Simulation summary

crystal, symmetry, system, functional, remark, result, measured
Pb₃Se₂Te(110) slab, P2/m, 11.4 Å thick, HSEsol, -, theoretical minimum vertical band gap 0.904 eV, -
TiRuSi, Pnma, "Ti-site Hf, sublattice concentration 1/8", HSE06, -, density of states within about 0.4 eV of the Fermi energy 0.191 states/eV per atom, -
NbCuSe₂(112̄0) slab, P6₃mc, 8.8 Å thick, r2SCAN, -, VBM depth below vacuum 4.50 eV, -
Co₃PdN, Pm3̄m, -, AM05, -, density of states within about 0.4 eV of the Fermi energy 1.155 states/eV per atom; spin polarization ratio near the Fermi energy -62.95 %; maximum atom-resolved spin moment 1.557 μB, "Co3PdN (Pm-3m): ordered moment 1.2 μB (film, for Co, magnetometry)"
ScPd₂Ag, P4/mmm, "neutral Pd antisite on the Ag site, simulation box of 32 atoms", optPBE-vdW, -, density of states within about 0.4 eV of the Fermi energy 0.184 states/eV per atom, -
TiRuIrSn, I4̄m2, "Sn-site Zn, sublattice concentration 1/8", HSE06, -, substitution energy -0.07 eV, -
Mg₃Ir₂RhSn₃, P6̄2m, "neutral Ir vacancy defect, simulation box of 27 atoms", r2SCAN, -, average outward displacement of the defect's nearest neighbors 0.031 Å; displacement d_max of the most displaced host atom 0.156 Å, -
CaWF₆, Fm3̄m, -, r2SCAN, -, cell volume per atom 18.8 Å³/atom, -
Ta₂W₂S₇Se, Cm, "S-site P (site 7 of 7), sublattice concentration 1/21", r2SCAN+D3(BJ), -, density of states within about 0.4 eV of the Fermi energy 0.307 states/eV per atom, -
In3Al2N2P3, Imm2, "(010) surface, 5.8 Å film", PBEsol, -, EA 4.59 eV, -
VAlF₅, Immm, -, PBEsol+DMFT, -, largest paramagnetic-state d-shell local moment at long times 2.983 μB; maximum short-time (τ = 0) d-shell moment 3.003 μB, -
NbMoS3Se, Cm, "sheet, 2 layers", HSE06+D3(BJ), "doubtful: the run may have ended in a false, metastable or unconverged electronic or spin state", maximum atom-resolved spin moment 0.338 μB, -
Ga₂S₃, -, "Ga-site Zn (6-fold site) in a sheet, sublattice concentration 1/16", HSE06, -, theoretical largest gap near EF 2.815 eV; theoretical energy of the lowest unoccupied state relative to the highest occupied state 0.000 eV, -
Mo4Se2STe5, Cm, -, rev-vdW-DF2, -, formation energy per atom -0.40 eV per atom, -
Mg₂Au₄AgAl(112̄0) slab, R3̄m, 9.1 Å thick, HSE06, -, WF 4.38 eV, -
NpPd2Ge2, I4/mmm, "(100) surface, 4.1 Å film", LDA, -, magnetic moment per atom 0.83 μB per atom, -